Simulation summary

With r2SCAN+D3(BJ), we obtain for trigonal Se [P3221] (-1.6% uniaxial strain along [11-20]) a calculated electronic band gap of 0.57 eV. In the lab, unstrained Se (hexagonal selenium, P3121) shows a band gap of 1.8 eV (quoted experimental value). Calculations on ordered Ge₀.₉Si₀.₁ [R3m] with PBE+D3 yield a calculated electronic band gap of 0.00 eV.